hcp elemental silver [P6$_{3}$/mmc], (0001) slab, 9.5 Å slab by MS2 → computed band gap 0.00 eV [experiment: bulk Ag (Fm-3m): band gap 0 eV (a metal, no gap)]
TiSi (titanium monosilicide), slab cut parallel to the (010) plane, film thickness ~8 Å by LDA+SOC → work function 3.84 eV
NiAs-type chromium monotelluride by HSEsol → largest spin moment on one atom 4.001 μB [experiment: ordered moment 2.45 μB (NiAs type, for Cr)]
GeBi$_{2}$Te$_{4}$ [R$\bar{3}$m] by rVV10 → lattice constant a 4.431 Å, lattice constant c 41.90 Å [experiment: a = 4.318, c = 41.259 Å (trigonal, XRD)]
Ag2ZnSiSO3 [Pc] by r²SCAN → density 5.544 g/cm³, mean distance to the nearest neighbour 1.936 Å, lattice constant a 5.798 Å, lattice constant b 5.185 Å, lattice constant c 9.181 Å, β of the conventional cell 122.4 °
Sc3AlIn2N6 [Cm] by r²SCAN → computed band gap 1.80 eV
AuPd$_{2}$ [Immm] by PBEsol (remark: doubtful) → density of states within about 0.4 eV of the Fermi level 1.065 states/eV per atom
1T-TiSSe [P3m1], sheet, 3 layers by LDA (remark: doubtful) → work function 5.74 eV
CsCl-type nickel monoaluminide, (110) slab, 18.2 Å slab by LDA → work function 4.86 eV [experiment: work function 4.8 eV (single crystal, (110) face)]
WTa [Cmmm], (100) slab, 9.7 Å slab by PBE → density of states within about 0.2 eV of the Fermi level 1.242 states/eV per atom
In2PAs [R3m], under +3% of biaxial strain in the (0001) plane ({111} on the underlying cubic axes) by r2SCAN0 → computed widest gap near the Fermi level 1.326 eV, computed gap between filled and empty levels 1.326 eV
GaThSi [I$\bar{4}$m2], (100) slab, 8.3 Å slab by r2SCAN+D3(BJ)-ATM → computed band gap 0.00 eV
Zn$_{3}$Li [P6$_{3}$/mmc], (0001) slab, 8.6 Å slab by r²SCAN → density of states within about 0.2 eV of the Fermi level 0.271 states/eV per atom
monoclinic KO$_{3}$Cl, substitutional Se impurity at the Cl site ($\mathrm{Se_{Cl}}$), 1/8 substitution by r2SCAN+D3(BJ)-ATM → substitution energy -1.39 eV
ZrHf$_{3}$O$_{8}$ [Amm2], neutral Hf-site vacancy ($\mathrm{V_{Hf}}$) (site 1 of 2), supercell of 24 atoms by LDA (remark: doubtful: the moment doesn't fit the electron count, so bands are partly filled on this k-mesh) → net spin moment of the cell 2.171 μB, largest spin moment on one atom 0.519 μB
Sc2O3 [C2/m], (100) surface, 22.5 Å film by MACE-MPA-0 (machine-learned potential) → surface energy 1.04 J/m²
AuPb2 [I4/mcm] by RPBE → computed band gap 0.00 eV [experiment: band gap 0 eV (a metal, no gap)]
LaSbTe [P4/nmm], neutral Sb-site vacancy ($\mathrm{V_{Sb}}$), supercell of 24 atoms by r²SCAN (remark: doubtful) → density of states within about 0.4 eV of the Fermi level 0.249 states/eV per atom
Pt3Pd2 [C2/m] by EAM (force field) → volume 14.8 Å³ per atom
CoFeLi$_{2}$O$_{4}$ [R$\bar{3}$m], substitutional Cd impurity at the Li site ($\mathrm{Cd_{Li}}$), 1/8 substitution by PBEsol → net spin moment of the cell 3.001 μB, largest spin moment on one atom 0.749 μB
Zn$_{3}$SiGe$_{2}$S$_{9}$, two-dimensional crystal by PET-OMAD-S (machine-learned potential) (remark: doubtful: the cell and its end members may not have kept one structure) → energy of mixing from ZnSiS3 and ZnGeS3 as such sheets -7.005 meV/atom
SnPbTe$_{2}$ [P4/mmm], (110) slab, 9.5 Å slab by SevenNet-l3i5 (machine-learned potential) → surface energy 0.20 J/m²
C15 CaPd2 [Fd-3m], neutral Ca vacancy, 24-atom cell, Pd-rich by PBE (remark: doubtful: it includes the strain energy of another functional's geometry) → formation energy -0.13 eV
BiSI (bismuth sulfide iodide) [Pnma], (010) slab, 8.3 Å slab by r²SCAN → computed band gap 2.44 eV [experiment: bulk BiSI (Pnma): optical gap 1.58 eV (light polarised E perpendicular to c)]